Simulation summary

HSE06 gives Ag₃SbS₄ (space group #31) a volume of 24.6 Å3/atom. r2SCAN predicts that BaWRe₂N₆ (space group #38) has a volume of 14.4 Å3/atom. r²SCAN+rVV10 gives CuIn₃Se₅ (space group #1) a volume of 26.7 Å3/atom. PBEsol predicts that Ti2GaC (space group R-3m) has a volume of 13.3 Å3/atom. r2SCAN gives SrCaO2 (space group P4/mmm) a volume of 15.6 Å3/atom. In experiments on Ag2HgSnSe4 (Pmn21), the volume is 27.13 Å³/atom (diffraction). r²SCAN+rVV10 predicts that Ag₂HgSnSe₄ (space group #121) has a volume of 27.7 Å3/atom. r2SCAN gives NaSr2Ta3O9 (space group P-3c1) a volume of 12.8 Å3/atom. r²SCAN+rVV10 gives Nd₂GeSe (space group #123) a volume of 27.1 Å3/atom. r2SCAN predicts that Mn3Fe4Co8Zn (space group Pm-3m) has a volume of 11.5 Å3/atom. When BaSbF5 (Pbcm) is measured, the volume is 17.44 Å³/atom (diffraction). r²SCAN+rVV10 gives BaSbF5 (space group Pbcm) a volume of 16.9 Å3/atom. r²SCAN+rVV10 predicts that Pd2HfSe2S4 (space group P-3m1) has a volume of 21.4 Å3/atom. r2SCAN predicts that Co₂TaAl (space group #225) has a volume of 13.0 Å3/atom.